DFT results

We ran DFT-r2SCAN on TiAlB4 in P6/mmm (+3% biaxial strain in the (11-20) plane) and found that its V/N is 9 Å³ per atom.
We ran DFT-r2SCAN on trigonal ScNbInC in P$\bar{3}$m1 and found that its V/N is 17 Å³ per atom.
When triclinic C$_9$H$_9$ClN$_2$O$_2$ in P$\bar{1}$ (+0.8% (001) biaxial strain) is calculated with rVV10, the V/N is 10 Å³ per atom. When unstrained C9H9ClN2O2 (P-1) is measured, the volume is 10.20 Å³/atom (298 K, diffraction).
We ran DFT-PBEsol on In5GaSe8 in I-4 and found that its V/N is 26 Å³ per atom.
When trigonal ScHf$_2$N$_3$ in P$\bar{3}$m1 is calculated with PET-OMAD-S (machine-learned potential), the V/N is 11 Å³ per atom.
We ran DFT-PBEsol on trigonal Nb$_5$TaC$_3$N$_3$ in P3m1 and found that its V/N is 11 Å³ per atom.
We ran CHGNet 0.3.0 (machine-learned potential) on cubic ordered Mg$_{0.5}$Zn$_{0.5}$Co$_2$S$_4$ in F$\bar{4}$3m (-2% (111) biaxial strain) and found that its V/N is 16 Å³ per atom.
We ran PET-OMat-S+D3(BJ) (machine-learned potential) on monoclinic CH$_7$P$_7$O$_4$ in Pc (under 3 GPa) and found that its V/N is 12 Å³ per atom.
We ran MEAM (force field) on Pt3Al in Pm-3m (+1% biaxial strain in the (111) plane) and found that its V/N is 15 Å³ per atom.
When tetragonal Pb$_3$CdSe$_4$ in I4/mmm (under 4 GPa) is calculated with PET-OMAD-S (machine-learned potential), the V/N is 25 Å³ per atom.
We ran TM on tetragonal NaInSe$_2$ in I$\bar{4}$2d (remark: doubtful: it relaxed to a cell whose proportions differ from the given one's by over 8%) and found that its V/N is 29 Å³ per atom. Experiment gives NaInSe2 (R-3m) a volume of 23.79 Å³/atom (diffraction).
When orthorhombic LaMnSi$_2$ in Cmcm is calculated with DFT-PBEsol, the V/N is 18 Å³ per atom. When LaMnSi2 (Cmcm) is measured, the volume is 18.86 Å³/atom (293 K, diffraction).